Computed values

potassium rhenium sulfide (KRe2S6) [Fd-3m, no. 227], pressurized to 8 GPa | PBE | a-axis lattice constant 11.63 Å | calculated density 5.105 g/cm^3 | average nearest-neighbor distance 2.421 Å | ⟨d⟩ from the Re site to its 6 NNs 2.311 Å
tin platinum sulfide (SnPtS4) [P-3m1, no. 164], biaxially strained by +2% in the (0001) plane | PBE+D3(BJ) | a-axis lattice constant 3.687 Å | unit-cell parameter c 10.33 Å | calculated density 6.039 g/cm^3 | average nearest-neighbor distance 2.503 Å | distance from platinum to the closest atom in its first coordination shell 2.419 Å | largest Pt–ligand distance in the first coordination shell 2.419 Å
AgGaVO4 [Imma] | PBE+U | a-axis lattice constant 6.158 Å | cell parameter along the b axis 6.215 Å | unit-cell parameter c 8.818 Å
V3Fe2CoSn3 [P-62c] | PBE | a-axis lattice constant 7.050 Å | unit-cell parameter c 6.533 Å
Ge3Si11 [Imm2, no. 44], pressurized to 1.5 GPa | PBEsol | a-axis lattice constant 3.855 Å | cell parameter along the b axis 3.855 Å | unit-cell parameter c 38.10 Å | calculated density 3.090 g/cm^3 | average nearest-neighbor distance 2.354 Å | distance from germanium to the closest atom in its first coordination shell 2.374 Å
Ag-In compound AgIn2 [R3m, no. 160], pressurized to 1.5 GPa | PBE | a-axis lattice constant 3.374 Å | unit-cell parameter c 21.02 Å | calculated density 8.114 g/cm^3 | average nearest-neighbor distance 2.952 Å | distance from indium to the closest atom in its first coordination shell 2.950 Å | largest In–ligand distance in the first coordination shell 3.374 Å
La3Ti2N3O4 [I-4m2], -4.5% biaxial strain in the (001) plane | PBEsol | a-axis lattice constant 3.729 Å | unit-cell parameter c 21.55 Å | calculated density 6.857 g/cm^3 | average nearest-neighbor distance 2.119 Å | distance from lanthanum to the closest atom in its first coordination shell 2.384 Å | largest La–ligand distance in the first coordination shell 2.954 Å
In3PAsSb [Imm2, no. 44], biaxially strained by +0.75% in the (100) plane | PBE | a-axis lattice constant 4.409 Å | cell parameter along the b axis 4.465 Å | unit-cell parameter c 18.89 Å | calculated density 5.109 g/cm^3 | average nearest-neighbor distance 2.688 Å | distance from antimony to the closest atom in its first coordination shell 2.826 Å
calcite-type FeBO3 [R-3c] | r²SCAN (remark: not the ground state) | a-axis lattice constant 4.645 Å | unit-cell parameter c 14.48 Å | calculated density 4.221 g/cm^3 | average nearest-neighbor distance 1.510 Å | distance from oxygen to the closest atom in its first coordination shell 1.379 Å | largest O–ligand distance in the first coordination shell 1.379 Å; vs measured: a = 4.626, c = 14.496 Å (calcite structure), density = 4.28 g/cm³ (trigonal, 298 K, X-ray density)
potassium tantalum niobium oxide (K2TaNbO6) [R3m, no. 160], biaxially strained by -4.5% in the (11-20) plane | r²SCAN | a-axis lattice constant 5.523 Å | unit-cell parameter c 13.27 Å | calculated density 6.134 g/cm^3 | average nearest-neighbor distance 2.047 Å | distance from potassium to the closest atom in its first coordination shell 2.594 Å | largest K–ligand distance in the first coordination shell 2.929 Å
Ta2Nb3C5 [R-3m], +1% biaxial strain in the (0001) plane | PBE | a-axis lattice constant 3.199 Å | unit-cell parameter c 38.53 Å | calculated density 10.22 g/cm^3 | average nearest-neighbor distance 2.242 Å | distance from niobium to the closest atom in its first coordination shell 2.244 Å | largest Nb–ligand distance in the first coordination shell 2.265 Å
Ti-Cr-Sn compound TiCr6Sn6 [Cmmm, no. 65] | PBE | a-axis lattice constant 5.566 Å | cell parameter along the b axis 9.177 Å | unit-cell parameter c 9.091 Å
Al2CS [R3m, no. 160], ε_[1-100] = -1%, uniaxial | PBE | a-axis lattice constant 3.437 Å | unit-cell parameter c 18.25 Å | calculated density 2.599 g/cm^3 | average nearest-neighbor distance 2.042 Å | distance from sulfur to the closest atom in its first coordination shell 2.318 Å | largest S–ligand distance in the first coordination shell 2.615 Å
Ni-Ru compound NiRu [R-3m, no. 166], biaxially strained by +1.2% in the (0001) plane | PBEsol | a-axis lattice constant 2.637 Å | unit-cell parameter c 24.52 Å | calculated density 10.78 g/cm^3 | average nearest-neighbor distance 2.514 Å | distance from ruthenium to the closest atom in its first coordination shell 2.564 Å | largest Ru–ligand distance in the first coordination shell 2.637 Å
NiSb2Te4, ultrathin sheet | PBE | a-axis lattice constant 4.118 Å | average nearest-neighbor distance 2.864 Å | separation of the outermost nuclei along the surface normal 10.52 Å | distance from antimony to the closest atom in its first coordination shell 2.976 Å | largest Sb–ligand distance in the first coordination shell 3.211 Å
ZrTaMn [Imma], -3% biaxial strain in the (010) plane | PBE | a-axis lattice constant 5.083 Å | cell parameter along the b axis 5.726 Å | unit-cell parameter c 6.934 Å | calculated density 10.77 g/cm^3 | average nearest-neighbor distance 2.651 Å | distance from manganese to the closest atom in its first coordination shell 2.541 Å
lead tin sulfide (PbSn4S5) [I4/mmm, no. 139] | PBEsol | a-axis lattice constant 4.082 Å | unit-cell parameter c 28.87 Å | calculated density 5.816 g/cm^3 | average nearest-neighbor distance 2.843 Å | distance from sulfur to the closest atom in its first coordination shell 2.824 Å | largest S–ligand distance in the first coordination shell 2.957 Å; vs measured: PbSn4S5 (montesite): density = 5.66 g/cm³ (natural, massive; species status uncertain)
potassium silver oxide (K3AgO2) [Pn-3m, no. 224], pressurized to 4 GPa | r²SCAN | a-axis lattice constant 6.024 Å | calculated density 3.907 g/cm^3 | average nearest-neighbor distance 2.608 Å | ⟨d⟩ from the Ag site to its 4 NNs 2.608 Å; vs measured: K3AgO2 (P212121) at ambient pressure: density = 3.45 g/cm³ (single crystal)
Pd-Au-Sn compound PdAuSn8 [C222, no. 21], ε_[010] = -0.8%, uniaxial | PBEsol | a-axis lattice constant 6.531 Å | cell parameter along the b axis 11.49 Å | unit-cell parameter c 6.440 Å | calculated density 8.614 g/cm^3 | average nearest-neighbor distance 2.795 Å | distance from palladium to the closest atom in its first coordination shell 2.788 Å
wurtzite LiI | PBEsol | a-axis lattice constant 4.495 Å | unit-cell parameter c 7.265 Å | calculated density 3.496 g/cm^3 | average nearest-neighbor distance 2.742 Å | distance from iodine to the closest atom in its first coordination shell 2.742 Å | largest I–ligand distance in the first coordination shell 2.747 Å; vs measured: LiI (Fm-3m): density = 4.06 g/cm³ (activated scintillator); LiI (P63mc): a = 4.514, c = 7.311 Å (film, X-ray diffraction)
t-Se, biaxially strained by +2.4% in the (11-20) plane | PBE+D3(BJ) | a-axis lattice constant 4.111 Å | unit-cell parameter c 5.259 Å | calculated density 5.235 g/cm^3 | average nearest-neighbor distance 2.447 Å | distance from selenium to the closest atom in its first coordination shell 2.442 Å | largest Se–ligand distance in the first coordination shell 2.456 Å; vs measured: unstrained Se (P3121): a = 4.364 Å (300 K); unstrained Se (gray (metallic), hexagonal, P3121): density = 4.81 g/cm³ (293 K)
lithium niobium sulfide (LiNbS3) [R-3, no. 148], ε_[1-100] = -0.75%, uniaxial | PBEsol | a-axis lattice constant 6.113 Å | unit-cell parameter c 17.37 Å | calculated density 3.458 g/cm^3 | average nearest-neighbor distance 2.366 Å | distance from sulfur to the closest atom in its first coordination shell 2.331 Å | largest S–ligand distance in the first coordination shell 2.590 Å
ordered Ta0.5Nb0.5N [Amm2, no. 38] | r²SCAN | a-axis lattice constant 5.612 Å | cell parameter along the b axis 2.961 Å | unit-cell parameter c 15.38 Å | calculated density 11.76 g/cm^3 | average nearest-neighbor distance 2.199 Å | distance from nitrogen to the closest atom in its first coordination shell 2.189 Å
ZrTiGe2Si2 [F222], +1.5% biaxial strain in the (001) plane | PBE | a-axis lattice constant 5.146 Å | cell parameter along the b axis 8.816 Å | unit-cell parameter c 8.899 Å | calculated density 5.602 g/cm^3 | average nearest-neighbor distance 2.663 Å | distance from silicon to the closest atom in its first coordination shell 2.652 Å
lead hafnium titanium sulfide (Pb3HfTi2S9) [Cmmm, no. 65] | r²SCAN | a-axis lattice constant 6.858 Å | cell parameter along the b axis 21.00 Å | unit-cell parameter c 4.811 Å | calculated density 5.678 g/cm^3 | average nearest-neighbor distance 2.488 Å
WC-type MoP, biaxially strained by -1% in the (0001) plane | PBEsol | a-axis lattice constant 3.177 Å | unit-cell parameter c 3.193 Å | calculated density 7.553 g/cm^3 | average nearest-neighbor distance 2.432 Å | distance from molybdenum to the closest atom in its first coordination shell 2.432 Å | largest Mo–ligand distance in the first coordination shell 2.432 Å; vs measured: unstrained MoP (WC type, P-6m2): a = 3.23, c = 3.2 Å; unstrained MoP (hexagonal, P-6m2): density = 7.34 g/cm³ (298 K)
ordered MoS0.75Se1.25 [P3m1, no. 156], biaxially strained by +1.6% in the (0001) plane | PBE+D3(BJ) | a-axis lattice constant 3.281 Å | unit-cell parameter c 24.82 Å | calculated density 6.280 g/cm^3 | average nearest-neighbor distance 2.477 Å | distance from molybdenum to the closest atom in its first coordination shell 2.421 Å | largest Mo–ligand distance in the first coordination shell 2.537 Å
Ag [Fm-3m, no. 225] | PBE | a-axis lattice constant 4.147 Å | calculated density 10.04 g/cm^3 | average nearest-neighbor distance 2.933 Å | shortest Ag–X distance (X any atom) 2.933 Å; vs measured: a = 4.09 Å (fcc), density = 10.49 g/cm³ (at STP)
Cu2WS2Se2, ultrathin sheet | PBE | a-axis lattice constant 7.692 Å | cell parameter along the b axis 7.978 Å | average nearest-neighbor distance 2.303 Å | separation of the outermost nuclei along the surface normal 2.718 Å | distance from selenium to the closest atom in its first coordination shell 2.381 Å | largest Se–ligand distance in the first coordination shell 2.461 Å
Cd2Hg2SeSTe2 [Pmm2, no. 25] | PBEsol | a-axis lattice constant 4.416 Å | cell parameter along the b axis 8.858 Å | unit-cell parameter c 6.207 Å | calculated density 6.785 g/cm^3 | average nearest-neighbor distance 2.644 Å | distance from selenium to the closest atom in its first coordination shell 2.647 Å
ordered W0.25Mo0.75 [R-3m, no. 166] | PBE | a-axis lattice constant 8.959 Å | unit-cell parameter c 2.746 Å | calculated density 12.31 g/cm^3 | average nearest-neighbor distance 2.744 Å | distance from tungsten to the closest atom in its first coordination shell 2.744 Å | largest W–ligand distance in the first coordination shell 2.746 Å
ordered Ge0.25Si0.75O2 [C2/m, no. 12], biaxially strained by +2.4% in the (001) plane | PBEsol | a-axis lattice constant 8.720 Å | cell parameter along the b axis 5.624 Å | unit-cell parameter c 4.175 Å | calculated density 4.621 g/cm^3 | average nearest-neighbor distance 1.810 Å | distance from germanium to the closest atom in its first coordination shell 1.891 Å